{"compound": "barium peroxide (BaO2)", "space_group": "Pnma", "experiment": "BaO2 (I4/mmm): volume 16.52 Å³/atom (diffraction)", "method": "PET-MAD-S 1.6 (machine-learned potential)", "atomic volume [Å³ per atom]": 17}
{"compound": "Cd3CTe", "space_group": "Pmmm", "method": "DFT-PBE", "atomic volume [Å³ per atom]": 24}